First-principles data

rhombohedral Mg9Se8Br2 (No. 166) was studied in r2SCAN+rVV10, where its volume equals 21.3 Å³ per atom.

Within r2SCAN meta-GGA, monoclinic Y2ZrO5 (No. 14) is found to have a volume of 13.4 Å³ per atom.

Ac2Hf3O9 (C2/m) was studied in r2SCAN meta-GGA, where its volume equals 14.9 Å³ per atom.

Within r2SCAN meta-GGA, hexagonal SbCl3 (No. 176) is found to have a volume of 29.5 Å³ per atom.

Within r2SCAN meta-GGA, orthorhombic Nb5Pt3 (No. 69) is found to have a volume of 16.9 Å³ per atom.

cubic Li2AuSb (No. 216) was studied in r2SCAN meta-GGA, where its volume equals 17.6 Å³ per atom. In experiments on it, the volume is 16.71 Å³/atom (diffraction).

Within r2SCAN meta-GGA, La2ZnO4 (I4/mmm) is found to have a volume of 13.8 Å³ per atom.

Within r2SCAN meta-GGA, Cu3Be2H (I-4m2) is found to have a volume of 9.0 Å³ per atom.